DFT results

We ran AFQMC on cohesion (with the RPA's size correction) on Cs$_2$SnI$_6$ (cesium tin(IV) iodide) [Fm-3m] and found that its atomisation energy per atom calculated with AFQMC is 2.593 eV/atom and its relative correlation contribution to the cohesive energy is 45 %.
We ran r²SCAN on CeRh$_2$B$_2$C(112) [I4/mmm] and found that its surface formation energy is 1.77 J/m2.
We ran r2SCAN+U on Mn$_2$FeTaO$_6$ [R3] and found that its bulk modulus is 168 GPa.
We ran r²SCAN on Ni$_3$CuN [Pm-3m] and found that its bulk modulus is 219 GPa.
We ran r²SCAN on Sr2GaSn3 [P63/mmc] and found that its V/N is 31.0 Å³ per atom.
We ran HSE on CaSb$_2$Te$_4$ [R-3m] and found that its computed smallest direct band-gap energy E$_g$,dir is 0.87 eV.
When Cu$_2$Sc$_2$O$_5$ [Pna2$_1$] is calculated with HSE, the V/N is 11.2 Å³ per atom. Experimentally, it has a volume of 11.26 Å³/atom (diffraction).
When Mg$_4$CdO$_5$ [C2/m] is calculated with r²SCAN, the volumetric mass density is 4.75 g cm⁻³, the decomposition energy (negative if stable) is 58 meV atom⁻¹ and the cohesive energy is 4.78 eV/atom.
When Y$_3$CoO$_6$ [Cmc2$_1$] is calculated with r²SCAN, the magnetic moment is 0.40 μB per atom.
We ran derived from r2SCAN and from the RPA on formation and cohesion (on r2SCAN's orbitals) on AlB [R3m] and found that its abs(ΔE$_f$(RPA) − ΔE$_f$(DFT)) is 0.01 eV/atom.
When Li$_2$ZnSiTe$_4$ [I-42m] is calculated with HSE, the computed smallest direct band-gap energy E$_g$,dir is 1.82 eV.
When Sc$_2$TeSe(01-12) [R3m] is calculated with r²SCAN, the surface formation energy is 0.72 J/m2.
We ran r²SCAN on a (210)-oriented surface of KAlH$_4$ (potassium alanate) [Pnma] and found that its surface formation energy is 0.14 J/m2.
When the (111) surface of Gd2IrHg [Fm-3m] is calculated with r2SCAN+rVV10, the WF is 3.10 eV.
When Zr$_5$Al$_3$N(21-32) [P6$_3$/mcm] is calculated with r²SCAN, the WF is 3.50 eV.
When rock-salt tin telluride is calculated with GGA-PBEsol, the volumetric mass density is 6.60 g cm⁻³, the decomposition energy (negative if stable) is -55 meV atom⁻¹ and the DOS at E$_F$ is 0.01 per eV per atom. When SnTe (Fm-3m) is measured, the density is 6.15 g/cm³ (solid at the melting point).